| formula | symmetry | case | functional | remark | result | expt. |
|---|---|---|---|---|---|---|
| Pd3Bi | Pmmn | - | PET-MAD-S 1.6 (machine-learned potential) | without LO-TO splitting | highest Γ-point phonon frequency 162 cm^-1 | - |
| Zr2CdN | Cmcm | - | DFT (LDA) | - | computed energy band gap 0.00 eV | - |
| rhombohedral In2Al3As3Bi2 | R3m | at the lattice parameters of In2Al3As3Sb2 | DFT-r2SCAN | - | DOS near EF (about ±0.2 eV) 0.082 states/eV per atom | - |
| monoclinic SnCdLi2S3Se | Cm | - | optB86b-vdW | doubtful | hole effective mass (harmonic mean over directions) 0.582 m_e | - |
| rhombohedral Ga4HgP4Se | R3m | - | DFT-PBEsol | - | lowest Γ-point phonon frequency excluding acoustic modes (imaginary reported as negative) 22.87 cm^-1 | - |
| hexagonal AgTi3N | P63/mmc | - | DFT-PBEsol | - | elastic tensor component C33 299.9 GPa; elastic tensor component C44 56.60 GPa; VRH Poisson's ratio 0.279; longitudinal wave velocity of the polycrystalline aggregate 6.277 km/s; vt (polycrystal) 3.473 km/s; ΘD (elastic) 479.1 K | - |
| rhombohedral BeCd4Te5 | R3m | +2% axial strain in the [0001] direction | DFT-r2SCAN | - | average transverse strain -0.607 % | - |
| trigonal B3P2N | P3m1 | - | PET-OMAD-S (machine-learned potential) | - | lowest Γ-point phonon frequency excluding acoustic modes (imaginary reported as negative) 130.4 cm^-1 | - |
| tetragonal BeNaP | P4/nmm | - | DFT-r2SCAN | - | volume per atom 15.6 Å³ per atom | - |
| trigonal InCu2LaO4 | P-3m1 | - | HISS+SOC | - | computed smallest direct gap 3.296 eV; hole effective mass (harmonic mean over directions) 2.613 m_e; Hill-averaged shear modulus GH 27.95 GPa; E_VRH 77.99 GPa; elastic tensor component C11 158.3 GPa; elastic tensor component C12 90.36 GPa | - |
| monoclinic InBiS3 | P21/m | under biaxial strain of -0.8% in the (010) plane | DD-RSH-CAM | - | computed smallest direct gap 2.414 eV | InBiS3 (Pnma): band gap = 1.3 eV (film, 500 nm, optical absorption) |
| rhombohedral Al4C3 | - | -1.5% axial strain in the [1-100] direction | PET-OMat-S (machine-learned potential) | - | Tr(κL)/3 at room temperature 23.15 W m-1 K-1; in-plane (⊥ c) lattice thermal conductivity at room temperature 24.94 W m-1 K-1; κL along the c axis at room temperature 19.57 W m-1 K-1; average κL at room temperature (isotopically pure) 23.20 W m-1 K-1 | - |
| MnGa2S2O2 | C2 | - | DFT-PBEsol | not the ground state | maximum zone-centre vibrational frequency of the computational cell 589.4 cm^-1; ΔE_mix vs. I-4 MnGa2S4 and I-4 MnGa2O4 34.96 meV per atom | - |
| monoclinic GeSiCSn | Cc | at 5 GPa | DFT-HSE06 | - | computed smallest direct gap 0.466 eV | - |
| orthorhombic SnHf2 | Cmmm | - | DFT-r2SCAN | - | a 4.473 Å; cell length b 14.16 Å; c-axis lattice parameter 4.074 Å; mass per unit volume 12.24 g/cc; ⟨dNN⟩ 3.015 Å | - |
| orthorhombic AcLi2BSe2S2 | Fmm2 | - | r2SCAN+D3(BJ)-ATM | - | hole effective mass (harmonic mean over directions) 0.726 m_e; maximum zone-centre vibrational frequency of the computational cell 643.1 cm^-1; ΔE_mix vs. I-42m Li2AcBS4 and I-42m Li2AcBSe4 1.255 meV per atom | - |
| trigonal ordered PtSe1.5Te0.5 | P3m1 | - | BEEF-vdW | - | DOS near EF (about ±0.2 eV) 0.274 states/eV per atom | - |
| NaTaN2 | R-3m | - | DFT-r2SCAN | doubtful | hole effective mass (harmonic mean over directions) 0.361 m_e | - |
| tetragonal PdBaSiGe2 | I4mm | +3% biaxial (100) strain at constant perpendicular cell length | DFT-r2SCAN | - | lowest Γ-point phonon frequency excluding acoustic modes (imaginary reported as negative) 90.34 cm^-1 | - |
| CaMn2As2 | P-3m1 | - | SCAN | not the ground state | computed energy band gap 0.00 eV | - |
| orthorhombic Zn2Hg2MgS5 | Imm2 | - | r2SCAN+SOC | - | enthalpy of formation -0.82 eV atom⁻¹ | - |
| cubic OsSi2 | Fm-3m | - | DFT-PBEsol | - | enthalpy of formation -0.16 eV atom⁻¹ | OsSi2 (Cmce): formation enthalpy = -114.7 kJ/mol |
| HgSnN2 | I-42d | - | DFT-r2SCAN | - | computed energy band gap 0.00 eV | - |
| tetragonal ZrVCN | P4/nmm | - | DFT-r2SCAN | - | enthalpy of formation -1.18 eV atom⁻¹ | - |
| tetragonal Ir8MoCr | P4/m | - | DFT-PBEsol | - | incompressibility 337 GPa | - |
| Ba2SrMnReO8 | R3m | - | DFT-r2SCAN | - | mass per unit volume 5.888 g/cc; ⟨dNN⟩ 1.942 Å; a 5.814 Å; c-axis lattice parameter 21.14 Å; average distance from Mn to its 4 nearest neighbors 1.729 Å; average distance from Re to its 4 nearest neighbors 1.809 Å | - |
| monoclinic Ca3Sr3GeO8 | C2/m | under biaxial strain of -3% in the (001) plane | DFT-HSE06 | - | computed smallest direct gap 3.735 eV | - |
| γ-SeO2 | - | - | PET-MAD-S 1.6+D3(BJ) (machine-learned potential) | - | volume per atom 14.0 Å³ per atom | SeO2 (P42/mbc): volume = 14.65 Å³/atom (173 K, diffraction) |
| tetragonal Mn2P | I4/mcm | sheared by +1.2% between the [001] and [110] axes | DFT-r2SCAN | - | ⟨dNN⟩ 2.256 Å; minimum distance from P to its nearest neighbors 2.254 Å; distance from phosphorus to the furthest atom in its first coordination sphere 2.403 Å | - |
| rhombohedral CuSr2Ge | R3m | - | DFT-HSE06 | doubtful: it includes the strain energy of another functional's geometry | enthalpy of formation -0.39 eV atom⁻¹ | - |
| monoclinic Zn2HgCdS4 | Cm | at 4 GPa | Stillinger-Weber (force field) | - | lowest Γ-point phonon frequency excluding acoustic modes (imaginary reported as negative) 71.04 cm^-1 | - |
| GaScIn2N4 | Cm | +2% biaxial strain in the (100) plane | MACE-MPA-0 (machine-learned potential) | without LO-TO splitting | highest Γ-point phonon frequency 533 cm^-1 | - |